formula & symmetry & system & functional & remark & result & experiment \\
\hline
corundum-type In2O3 & R-3c & (0001) surface, 4.9 Å film & AM05 & doubtful: it includes the strain energy of another functional's geometry & surface energy 1.26 J/m² & - \\
orthorhombic niobium tungsten oxide NbWO$_{4}$ & Cmmm, no. 65 & (010) surface plane, 3.5 Å thick layer & DFT (LDA) & doubtful: it includes the strain energy of another functional's geometry & surface energy 1.67 J/m² & - \\
vacancy-ordered double perovskite Cs$_{2}$I$_{6}$Pd & - & - & DFT (PBEsol) & - & lattice constant a 11.15 Å & a = 11.332 Å (single crystal, single-crystal X-ray diffraction) \\
trigonal gallium aluminum arsenide GaAl$_{2}$As$_{3}$ & P3m1, no. 156 & neutral native Ga interstitial (Ga$_{\mathrm{i}}$), 24-atom host supercell & AM05 & - & calculated widest gap near the Fermi level 0.584 eV; calculated gap between filled and empty levels 0.000 eV & - \\
monoclinic tungsten molybdenum telluride WMoTe$_{4}$ & Cm, no. 8 & - & GLLB-SC & doubtful & mean electron mass 0.47 electron masses & - \\
orthorhombic zinc cadmium sulfide Zn$_{2}$CdS$_{3}$ & Cmc2$_{1}$, no. 36 & (100) surface plane, 5.9 Å thick layer & HSE06@PBE & - & ionization potential 7.18 eV & - \\
orthorhombic Hf-Zr-Mo-Pb compound Hf$_{2}$ZrMoPb$_{2}$ & Immm, no. 71 & (001) surface plane, 7.6 Å thick layer & DFT (PBEsol) & - & work function 4.14 eV & - \\
rhombohedral AsSbSeTe$_{2}$ & R3m, no. 160 & two-dimensional crystal, thickness 1 layer & DFT (LDA) & - & electron affinity 4.44 eV & - \\
Heusler Co$_{2}$MnSi & Fm$\bar{3}$m, no. 225 & (110) surface plane, 5.8 Å thick layer & DFT (PBE) & doubtful: it includes the strain energy of another functional's geometry & surface energy 2.10 J/m² & - \\
monoclinic Pt-Pd compound Pt$_{4}$Pd & C2/m, no. 12 & - & DFT (r2SCAN) & doubtful: it includes the strain energy of another functional's geometry & energy of formation -0.02 eV per atom & - \\
monoclinic silver(II,III) oxide (Ag$_{3}$O$_{4}$) & P2$_{1}$/c, no. 14 & (010) surface plane, 4.6 Å thick layer & DFT (PBE) & doubtful: it includes the strain energy of another functional's geometry & surface energy 0.87 J/m² & - \\
hexagonal tin carbide (SnC) & P6$_{3}$mc, no. 186 & - & DFT (r2SCAN) & - & calculated widest gap near the Fermi level 1.142 eV; calculated gap between filled and empty levels 1.142 eV & - \\
monoclinic Ge$_{2}$Si$_{5}$Sn & Cm, no. 8 & - & PET-OMAD-S (machine-learned potential) & - & volume 22.2 Å³ per atom & - \\
trigonal HfMo$_{2}$S$_{4}$Te$_{4}$Ti & P3m1, no. 156 & - & DFT (LDA) & - & density of states within about 0.4 eV of the Fermi level 0.428 states/eV per atom & - \\
hexagonal zirconium molybdenum nitride ZrMoN$_{2}$ & P$\bar{6}$m2, no. 187 & - & PET-MAD-S 1.6 (machine-learned potential) & - & volume 11.1 Å³ per atom & - \\
monoclinic palladium tantalum niobium sulfide PdTaNbS$_{6}$ & Cm, no. 8 & two-dimensional crystal, 2 monolayers & optB88-vdW & - & density of states within about 0.2 eV of the Fermi level 0.162 states/eV per atom & - \\
trigonal GeSi$_{2}$ & P3m1, no. 156 & neutral Si vacancy (V$_{\mathrm{Si}}$) (site 4 of 8), germanium-rich, 48 atoms/cell & PET-MAD-S 1.6 (machine-learned potential) & - & defect formation energy 3.17 eV & - \\
trigonal strontium zirconium titanium oxide Sr$_{3}$ZrTi$_{2}$O$_{9}$ & P$\bar{3}$m1, no. 164 & neutral Sr vacancy (V$_{\mathrm{Sr}}$) (site 2 of 2), 30-atom host supercell & DFT (LDA) & doubtful: the cell, or its vacuum, may be too small for this result & mean outward shift of the defect site's first shell of neighbours 0.054 Å & - \\
wurtzite aluminum phosphide & P6$_{3}$mc, no. 186 & (11$\bar{2}$0) surface plane, 11.7 Å thick layer & PBE0@PBE & - & electron affinity 3.34 eV & - \\
Ga3Al3NP5 & Cm & neutral P-on-Ga antisite (next to 2 N and 2 P), 36-atom cell & DFT (LDA) & - & calculated widest gap near the Fermi level 0.576 eV; calculated gap between filled and empty levels 0.576 eV & - \\
cubic Zn-Ti-Ir compound ZnTiIr$_{2}$ & Fm$\bar{3}$m, no. 225 & Ti-site W (W$_{\mathrm{Ti}}$), 25% W doping & DFT (r2SCAN) & doubtful & density of states within about 0.4 eV of the Fermi level 0.557 states/eV per atom & - \\
tetragonal copper tin oxide CuSnO$_{2}$ & P4mm, no. 99 & Cu-site Sb (Sb$_{\mathrm{Cu}}$), substitution level 1/8 & optB88-vdW & - & density of states within about 0.4 eV of the Fermi level 0.228 states/eV per atom & - \\
rhombohedral AlAsGa$_{3}$P$_{3}$ & R3m, no. 160 & neutral Al vacancy (V$_{\mathrm{Al}}$), vs. pure elements, 32 atoms/cell & TPSS & doubtful: it includes the strain energy of another functional's geometry & defect formation energy 4.47 eV & - \\
Sb2S3 & Pnma & sheet, 2 layers & HSE06@PBE & - & ionization potential 5.70 eV & - \\
InGaAlP3 & P3m1 & Sn substituting for In, 1 in 4 & DFT (PBE) & - & lattice constant a 4.009 Å; lattice constant c 9.806 Å; mean distance from the doped site to its 4 nearest neighbours 2.542 Å; change in volume per atom 0.489 % & - \\
Ni2GeSi & Pmn21 & (010) surface, 5.3 Å film & DFT (PBE) & - & work function 4.41 eV & - \\
trigonal gallium aluminum nitride Ga$_{5}$AlN$_{6}$ & P31m, no. 157 & - & HSE06@PBE & - & calculated band gap 3.60 eV & - \\
SnSb & P4/mmm & (110) surface, 8.7 Å film & PW91 & - & work function 3.86 eV & - \\
orthorhombic hafnium tantalum carbide Hf$_{2}$Ta$_{3}$C$_{5}$ & Immm, no. 71 & (010) surface plane, 9.0 Å thick layer & WC & - & density of states within about 0.2 eV of the Fermi level 0.213 states/eV per atom & - \\
zinc blende gallium arsenide & F$\bar{4}$3m, no. 216 & (110) surface plane, 10.0 Å thick layer & revTPSS & - & calculated smallest direct gap 1.206 eV & bulk GaAs (zincblende, F-43m): band gap 1.42 eV (297 K, earlier measurement quoted from literature) \\
rhombohedral PbSSeSn & R3m, no. 160 & (11$\bar{2}$0) surface plane, 4.2 Å thick layer & HSEsol & - & calculated band gap 1.89 eV & - \\
trigonal titanium molybdenum nitride TiMoN$_{2}$ & P$\bar{3}$m1, no. 164 & (10$\bar{1}$0) surface plane, 4.9 Å thick layer & DFT (PBEsol) & - & work function 4.38 eV & - \\